Simulation summary

- AgCuO (Cmme), -1% [001] uniaxial strain: PBEsol lowest optical phonon at the zone centre (negative if imaginary) 34.53 cm⁻¹
- BInSb2 (R3m): PBE lattice constant a 4.154 Å, lattice constant c 21.51 Å, density 5.720 g/cm³, mean distance to the nearest neighbour 2.455 Å
- Si7Sn (R3), pressurized to 3 GPa: GFN1-xTB (tight binding) (remark: without LO-TO splitting) highest zone-center phonon frequency 486 cm-1
- rutile tin dioxide, +0.8% [001] uniaxial strain: PBEsol (remark: without LO-TO splitting) highest zone-center phonon frequency 735 cm-1; vs experiment: unstrained SnO2 (rutile, P42/mnm): highest zone-centre phonon 779.2 cm⁻¹ (powder, Raman)
- CaMgN2Zn (P2/c): PBEsol (remark: doubtful: it includes the strain energy of another functional's geometry) formation energy -0.7 eV/atom
- alpha-cesium lead iodide, pressurized to 1 GPa: PBEsol+D3 volume 46 Å³/atom; vs experiment: CsPbI3 (Pnma) at ambient pressure: volume 44.51 Å³/atom (295 K, diffraction)
- delta3-molybdenum mononitride: AM05 density of states within about 0.4 eV of the Fermi level 0.401 states/eV per atom
- CdSe2Zn (R3m), (0001)-plane biaxial strain: +1%: MS2 theoretical smallest direct gap 1.164 eV; vs experiment: unstrained CdSe2Zn (alloy, F-43m): band gap 2.1 eV (experimental value quoted from Adachi's 2009 compilation)
- S4SnTi, sheet: HSEsol ionization energy 7.0 eV
- Mo3Re (P4/mmm): rSCAN density of states within about 0.2 eV of the Fermi level 0.808 states/eV per atom, mean Fermi velocity 5.552 10⁵ m/s
- PtSi4Ti3 (Pm): LDA (VWN) theoretical band gap 0.0 eV
- Al2GaInS6 (P-6m2): MACE-MPA-0 (machine-learned potential) volume 21 Å³/atom
- Se3Te (P4/mmm), +1.6% [001] uniaxial strain: r²SCAN volume 25 Å³/atom
- Pb3Sn (Fm-3m): PBE volume 31 Å³/atom
- GaInNSb (R3m): r²SCAN (remark: doubtful) density of states within about 0.2 eV of the Fermi level 0.147 states/eV per atom
- GaIn3S2Se2 (R3m): MACE-MPA-0+D3(BJ) (machine-learned potential) (remark: without LO-TO splitting) highest zone-center phonon frequency 286 cm-1
- C6GeSi5 (P3m1), using the SnSi5C6 cell parameters: PBEsol bulk modulus 171 GPa
- Al7As8Ga (Pm): PBE+D4 formation energy -0.4 eV/atom
- As3Ga4P (P3m1), pressurized to 4.5 GPa: PW91 volume 22 Å³/atom
- RbLiMgF4 (P4/mmm): PBEsol (remark: doubtful) hole mass (harmonic mean over directions) 4.088 m_e
- Al2CaHfO6 (P4/mmm): HSE06@PBE theoretical band gap 4.0 eV
- Cd2O4SnZn (Pmm2): HSE06@PBE theoretical band gap 1.4 eV
- scandium (Sc) (R-3m), (0001)-plane biaxial strain: +1%: PBEsol density of states within about 0.2 eV of the Fermi level 1.860 states/eV per atom, mean Fermi velocity 2.111 10⁵ m/s, energy relative to the unstrained cell 1.736 meV/atom, mean in-plane stress, positive in tension 1.156 GPa
- cubic lead titanate: PBEsol hole mass (harmonic mean over directions) 0.411 m_e